First-principles data

lanthanum molybdenum nitride (LaMoN3) in Ama2, (011) facet
functional: r2SCAN
specific surface energy: 0.71 J m⁻²

NbCrPt5 intermetallic in Pm
functional: r2SCAN
maximum local moment m_max: 3.04 μB
magnetic polarization J: 0.00 T
Fermi-level spin polarization magnitude: 0.00 %
energy by which FM order is favored over the best competing order: -289 meV per magnetic atom

lithium silver vanadium oxide (LiAg2VO4) in Pmn2_1
functional: r2SCAN
formation energy: -1.67 eV atom⁻¹

lanthanum manganese silicide (LaMn2Si2) in I4/mmm
functional: r2SCAN
bulk modulus B0: 87 GPa

alumina in P6_1
functional: r2SCAN
formation energy: -3.19 eV atom⁻¹
experiment: Al2O3 (corundum (α), R-3c): formation enthalpy = -399.09 kcal/mol (298 K)

Ga2Fe3Ag3O3F12 in R32
functional: r2SCAN
maximum local moment m_max: 3.72 μB
magnetic polarization J: 0.00 T
energy by which FM order is favored over the best competing order: -279.5 meV per magnetic atom

(110)-oriented yttrium arsenide surface in F-43m
functional: r2SCAN
specific surface energy: 0.83 J m⁻²

lanthanum nickel oxide (La2NiO4) in Cmce
functional: r2SCAN+U
maximum local moment m_max: 1.61 μB
magnetic polarization J: 0.00 T
energy by which FM order is favored over the best competing order: -120 meV per magnetic atom
experiment: ordered moment = 1.7 μB (for Ni, roughly, by neutron diffraction)

manganese rhodium carbide (Mn9Rh9C2) in P4_2/m
functional: r2SCAN
shear modulus: 88.4 GPa
Young's modulus (Y): 229 GPa

Ag6MgMo10O33 in P1
functional: r2SCAN+U
bulk modulus B0: 50 GPa

(02-21)-oriented tungsten trioxide surface in R3c
functional: r2SCAN+rVV10
specific surface energy: 0.87 J m⁻²

Ca3SbP in R3c
functional: HSE06
computed bandgap: 2.00 eV

SiS2 in P21/c, (100) surface
functional: r2SCAN+rVV10
IP: 6.79 eV

HfPt3In5 intermetallic in P3m1, temperature: melting, phases: both
functional: ab initio molecular dynamics (r2SCAN, at a learned potential's melting point)
volume of the solid at the calculated melting point from ab initio molecular dynamics: 22.60 Å3/atom

yttrium niobium sulfide (Y2NbS5) in Pnma
functional: r2SCAN+rVV10
remark: the magnetic order is undecided
energy by which FM order is favored over the best competing order: 8 meV per magnetic atom

ordered Cd0.75Zn0.25Cr2S4 in P6_3mc
functional: r2SCAN
average volume per atom: 19.0 Å3/atom